NiRe2O8 (P-3m1): theory against experiment

Lattice constant a
- calculated, r²SCAN+rVV10: 5.643 Å
- experiment: 5.672 Å (single crystal, 295 K, single-crystal X-ray diffraction)
- experiment: 5.669 Å (trigonal)

Lattice constant c
- calculated, r²SCAN+rVV10: 5.979 Å
- experiment: 6.144 Å (trigonal)
- experiment: 6.141 Å (single crystal, 295 K, single-crystal X-ray diffraction)